Computed values

Crystal & Symmetry & Functional & Bulk modulus [GPa] & measured \\
\hline
titanium tin carbide MAX phase & P6_3/mmc & optB88-vdW & 138 & bulk modulus 152 GPa (211 MAX phase, hexagonal, powder, 300 K, high-pressure synchrotron XRD in DAC) \\
uvarovite (Ca3Cr2Si3O12) & - & DFT (LDA) & 171 & bulk modulus 162 GPa (300 K, Brillouin scattering) \\
NaNO2 (sodium nitrite) & Imm2 & r2SCAN+D4, Reuss's bound, as under hydrostatic pressure & 30 & bulk modulus 21.9 GPa (single crystal, diamond-anvil single-crystal XRD) \\
O'3-sodium nickelate & C2/m & r2SCAN0 & 137 & bulk modulus 119.6 GPa (monoclinic Jahn-Teller distorted layered, 290 K, high-pressure neutron powder diffraction) \\
chalcopyrite AGS & I-42d & DFT (r2SCAN) & 68 & bulk modulus 60 GPa (isothermal, static compression) \\
2H-SnS2 & P-3m1 & PBE+D3, under hydrostatic pressure & 26 & bulk modulus 29 GPa (berndtite, single crystal, isothermal, linear P-V fit to 5 GPa, static compression) \\
LiGaO2 (lithium gallium oxide) & Pna2_1 & rVV10 & 90 & - \\
L12 ScAl3 & Pm-3m & LAK & 98 & bulk modulus 99 GPa (L1_2, 298 K) \\
altaite (lead(II) telluride) & - & BEEF-vdW & 36 & bulk modulus 41.1 GPa (single crystal, 303.2 K, from single-crystal elastic constants) \\
Sr(NO3)2 & Pa-3 & revPBE & 18 & bulk modulus 33.7 GPa (at 293 K) \\
TiFe & Pm-3m & B3LYP & 201 & - \\
CaIrO3 (calcium iridate) & Cmcm & revPBE & 148 & bulk modulus 180.2 GPa (powder, in situ x-ray diffraction under pressure) \\
diopside (CaMgSi2O6) & C2/c & MS2 & 115 & bulk modulus 111.2 GPa (diopside, adiabatic) \\
WB4 (tungsten tetraboride) & P6_3/mmc & B3LYP & 293 & WB4 (hexagonal hP10, P63/mmc): bulk modulus 262.5 GPa (single crystal, 295 K, single-crystal X-ray diffraction under pressure to 54 GPa) \\
AlB2-type CrB2 & P6/mmm & AM05 & 280 & bulk modulus 240.2 GPa (single crystal, 300 K, rectangular parallelepiped resonance) \\
α-chromium metal & - & optB86b-vdW & 216 & bulk modulus 162.9 GPa (bcc, 300 K) \\
mcconnellite (cuprous chromite) & - & BLYP & 142 & bulk modulus 156 GPa (delafossite, rhombohedral, powder, high-pressure XRD) \\
Ni3V2O8 & Cmce & r2SCAN+U, Reuss's bound at 300 K & 137 & bulk modulus 139 GPa (orthorhombic kagome staircase, 300 K, high-pressure synchrotron powder XRD) \\
B20 CoSi & P213 & rVV10 & 214 & bulk modulus 207 GPa \\
goslarite (ZnSO4·7H2O) & - & r2SCAN+D4 & 29 & - \\
arcanite (sulfate of potash) & - & HSEsol & 32 & - \\
rhombohedral bismuth triselenide & - & MS2 & 21 & bulk modulus 32.9 GPa (powder, equation-of-state fit) \\
monoclinic Cu2GeS3 & Cc & BLYP & 58 & - \\
kagome CsTi3Bi5 & - & MS2, Reuss's bound, as under hydrostatic pressure & 17 & - \\
gray tin (tin) & - & DFT-PBE & 36 & bulk modulus 42.6 GPa (α (diamond cubic)) \\
CaCu5-type lanthanum pentanickel & P6/mmm & DFT-PBE & 136 & bulk modulus 126.8 GPa (single crystal) \\
HoMnO3 (holmium manganite) & P6_3cm & vdW-DF-cx & 167 & - \\
yttrium iron garnet (YIG) & - & DFT-PBEsol & 160 & bulk modulus 163.97 GPa (garnet, cubic, 293 K, adiabatic, from single-crystal elastic constants, ultrasonic pulse) \\
TlCl & Pm-3m & PBE0 & 24 & bulk modulus 23.56 GPa (cubic) \\
rocksalt lanthanum monosulfide & Fm-3m & PBE0 & 88 & bulk modulus 83 GPa (fcc) \\
hcp Ru & P63/mmc & RPBE & 297 & bulk modulus 348 GPa (hcp, powder, 300 K, diamond-anvil cell x-ray diffraction) \\
BaZnF4 (barium zinc fluoride) & Cmc2_1 & B3LYP, Reuss's bound, as under hydrostatic pressure & 56 & - \\